Calculated properties

With rev-vdW-DF2, we obtain for B2NAs (space group #12) (lattice parameters set to B2NP values) a density of states within about 0.2 eV of the Fermi energy of 0.245 states/eV per atom. With DFT-PBEsol, we obtain for Ba2FeSnO6 (space group Pmmm) a net magnetic moment μ of 0.37 μB per atom. With DFT-PBEsol, we obtain for a freestanding sheet of ZrSnS4 (zirconium tin sulfide) (+1% in-plane biaxial strain) a conduction band minimum below the vacuum level of 6.32 eV. Calculations on ordered W0.5Mo1.5N (space group #12) ((010) plane strained biaxially by +2%) with SevenNet-l3i5 (machine-learned potential) yield a V/N of 12.5 Å^3/atom. With DFT-PBE, we obtain for a sheet of Tl2ClI (+1.5% biaxial strain in its plane) a lowest ω_opt(Γ) (< 0 if imaginary) of -44.61 cm-1. Calculations on TaNbMo4P6 (tantalum niobium molybdenum phosphide) (space group #8) ((100) plane strained biaxially by -1.5%) with DFT (r2SCAN) yield a unit-cell edge length a of 11.38 Å, a b lattice parameter of 6.352 Å, a cell length c of 5.576 Å, a density of 7.968 g/cm3, a ⟨d_NN⟩ of 2.448 Å and a distance from molybdenum to the closest atom in its first coordination shell of 2.427 Å. Calculations on GeZr2O6 (space group #139) with SevenNet-0 (machine-learned potential) yield a formation energy per atom of -2.52 eV per atom. Calculations on Pb8S6SeTe (space group #166) with WC yield a V/N of 27.4 Å^3/atom. Experiment gives unstrained Ag2Te (P21/c) a band gap of 0.05 eV. Calculations on monoclinic disilver telluride ((001) in-plane biaxial strain of +1.5%, no out-of-plane cell relaxation) with DFT-PBEsol yield a theoretical band gap E_g of 0.00 eV. With HSE06@PBE, we obtain for GeSi2N4 (space group #6) ((001) plane strained biaxially by -1%) a theoretical band gap E_g of 4.99 eV. When unstrained Si3N4 (P63/m) is measured, the volume is 10.39 Å³/atom (200 K, diffraction). With GFN1-xTB (tight binding), we obtain for willemite-II trisilicon tetranitride (space group #220) ((111) plane strained biaxially by -1%) a V/N of 10.3 Å^3/atom. With DFT-PBE, we obtain for a freestanding sheet of ordered W0.25Mo0.75S2 (uniaxial ε = +4.5% along the shortest lattice translation) a m_e* of 0.38 m_0. When unstrained CoSi2 (Fm-3m) is measured, the volume is 12.87 Å³/atom (diffraction). With GFN1-xTB (tight binding), we obtain for fluorite-type cobalt disilicide ((001) plane strained biaxially by +1.5%) a V/N of 13.8 Å^3/atom. Calculations on intermetallic Rh3Co7 (space group #156) ((0001) in-plane biaxial strain of +2%, no out-of-plane cell relaxation) with DFT-PBEsol yield a theoretical band gap E_g of 0.00 eV. Calculations on TiNbSi4 (titanium niobium silicide) (space group #22) ((100) plane strained biaxially by +0.5%) with DFT-PBEsol yield a maximum first-shell bond length around niobium of 2.804 Å and a strain component in the direction normal to (100) of -0.176 %. Calculations on intermetallic RuCoAl2 (space group #225) with DFT-PBEsol yield a lowest ω_opt(Γ) (< 0 if imaginary) of 219.3 cm-1.